Calculated properties

DFT (r2SCAN) predicts that BaNi₃Se₄ [Pc, #7] has a volume of 21.3 Å³ per atom. DFT (r2SCAN) predicts that BaTiAs₂ [C2/c, #15] has a volume of 29.7 Å³ per atom. r2SCAN+U predicts that VOF [P2/m, #10] has a volume of 10.8 Å³ per atom. DFT (r2SCAN) predicts that ErHfZnSi2 [P4/nmm] has a volume of 18.9 Å³ per atom. DFT (r2SCAN) gives TiPt [P2₁/m, #11] a volume of 15.5 Å³ per atom. Experiment gives TiPt (Pm-3m) a volume of 16.26 Å³/atom (diffraction). DFT (r2SCAN) gives Ni₄SeS₃ [P-6m2, #187] a volume of 14.6 Å³ per atom. DFT (r2SCAN) gives YRuVO6 [P21/c] a volume of 11.2 Å³ per atom. DFT (r2SCAN) predicts that BaIr₂O₅ [P-1, #2] has a volume of 15.2 Å³ per atom. SCAN gives Be₁₉SiO₂N₁₀ [P6₃/mmc, #194] a volume of 7.2 Å³ per atom. r2SCANh gives Tl₆Mg₅PdO₁₆ [P2/m, #10] a volume of 12.7 Å³ per atom. DFT (r2SCAN) predicts that B20 NiSi [P213] has a volume of 11.1 Å³ per atom. Measurements on NiSi (Pnma) find a volume of 12.15 Å³/atom (diffraction). r2SCAN+rVV10 predicts that VAg₂As₂ [C2/m, #12] has a volume of 16.9 Å³ per atom. r2SCAN+rVV10 gives LaSi3As5 [R3m] a volume of 23.2 Å³ per atom. r2SCAN+U gives BiV₂O₆ [P-1, #2] a volume of 12.5 Å³ per atom. r2SCAN+rVV10 gives Au₂Sc₂SnS₄ [P-3m1, #164] a volume of 20.9 Å³ per atom. DFT (r2SCAN) predicts that MgFeCo₂ [R3m, #160] has a volume of 13.4 Å³ per atom. DFT (r2SCAN) predicts that Mg₂HfVN₄ [I-4m2, #119] has a volume of 10.3 Å³ per atom. DFT (r2SCAN) gives Ni₂B [Cmce, #64] a volume of 9.0 Å³ per atom. In experiments on Ni2B (I4/mcm), the volume is 8.82 Å³/atom (diffraction). r2SCAN+U predicts that Cu₃MnGa₂Rh₂O₉ [P-6m2, #187] has a volume of 11.2 Å³ per atom. DFT (PBEsol) predicts that Sc₃Zr₃CoSb₂ [P-62m, #189] has a volume of 20.8 Å³ per atom. DFT (r2SCAN) predicts that Li₄Lu₇HfTa₄O₂₃N [P1, #1] has a volume of 12.7 Å³ per atom. DFT (r2SCAN) gives Gd₃Ni₂Pb [Pnma, #62] a volume of 24.7 Å³ per atom. DFT (r2SCAN) predicts that Li₆Mn₂ON₂S [P-1, #2] has a volume of 11.6 Å³ per atom. DFT (r2SCAN) gives Be₂GeON₂ [P6₃mc, #186] a volume of 8.5 Å³ per atom. DFT (r2SCAN) predicts that BaSrBiF₇ [C2/m, #12] (no spin) has a volume of 16.0 Å³ per atom. r2SCAN+rVV10 gives Cu₃Ga₂Sb₃ [P1, #1] a volume of 22.2 Å³ per atom. DFT (r2SCAN) gives SrLa2NiTe5 [Cm] a volume of 33.2 Å³ per atom. DFT (r2SCAN) gives Y₂ScZrO₅N [P31m, #157] a volume of 13.7 Å³ per atom. DFT (r2SCAN) gives Sr2Mg3O5 [Pmmm] a volume of 12.7 Å³ per atom. r2SCAN+U predicts that CoMn2O5 [Cc] has a volume of 10.3 Å³ per atom. DFT (r2SCAN) gives Zn₃In [P-3, #147] (no spin) a volume of 18.2 Å³ per atom. r2SCAN+rVV10 predicts that NaCdBi [F-43m, #216] has a volume of 29.3 Å³ per atom.